NbMn2N2H in P6_3/mmc, no. 194 by PBE → net magnetic moment 0.00 μB/atom
Rb3Sb7 in R3c, no. 161 by r²SCAN+rVV10 → net magnetic moment 0.00 μB/atom
Cs2Pt (caesium platinide) in P6_3/mmc, no. 194 by HSEsol → net magnetic moment 0.00 μB/atom
RuV2TiP4 in P2_12_12, no. 18 by r2SCAN → net magnetic moment 0.00 μB/atom
NiZnF5 in C2/c, no. 15 by r²SCAN+U → net magnetic moment 0.00 μB/atom
LuBr2F in P6_3/mmc, no. 194 by r²SCAN+rVV10 → net magnetic moment 0.00 μB/atom
NiHPO4·4H2O in P1 by PBEsol → net magnetic moment 0.00 μB/atom
γ-LiFeO2 in I41/amd by HSE06 → net magnetic moment 0.00 μB/atom
Zn2CuHf4 in Cmmm, no. 65 by r2SCAN → net magnetic moment 0.00 μB/atom
Re2Mg2Si2C in I4/mmm, no. 139 by r2SCAN → net magnetic moment 0.05 μB/atom
SBr2 (sulfur(II) bromide) in I-42d, no. 122 by rev-vdW-DF2 → net magnetic moment 0.00 μB/atom
Be2SiO4 (beryllium orthosilicate) in I-42d, no. 122 by HSE06 → net magnetic moment 0.00 μB/atom
Bi2SiO5 in Cmc21 by PBE → net magnetic moment 0.00 μB/atom
CaKPS4 in P2_1/m, no. 11 by PBE → net magnetic moment 0.00 μB/atom
Li6OS2 in Fm-3m, no. 225 by PBE → net magnetic moment 0.00 μB/atom
BiCl3 (bismuth(III) chloride) in Cmc2_1, no. 36 by r²SCAN+D4 → net magnetic moment 0.00 μB/atom
Dy2SF4 in Immm, no. 71 by PBE (remark: 4f moments left out) → net magnetic moment 0.00 μB/atom
Y3Se4 in I-43d by PBE → net magnetic moment 0.00 μB/atom
tetragonal GaFeMn2 in I-4m2, no. 119 by r2SCAN → net magnetic moment 0.24 μB/atom; vs experiment: GaFeMn2 (tetragonal Heusler (D0_22-type), I4/mmm): saturation moment per atom 0.1775 μB (5 K, magnetometry)
MoNbCo2O8 in P1, no. 1 by r2SCAN → net magnetic moment 0.00 μB/atom
OsCrSr2O6 in P4/nnc, no. 126 by r²SCAN+U → net magnetic moment 0.00 μB/atom; vs experiment: OsCrSr2O6 (R-3): saturation moment per atom 0.022 μB (polycrystal, 4.5 K, vibrating-sample magnetometry up to 35 T)
OsLi4N4 in P4_2/nmc, no. 137 by PBE → net magnetic moment 0.00 μB/atom
CrLiK2F6 in P4/mmm, no. 123 by r²SCAN+U → net magnetic moment 0.00 μB/atom
Ca4OI6 in P63mc by r²SCAN+rVV10 → net magnetic moment 0.00 μB/atom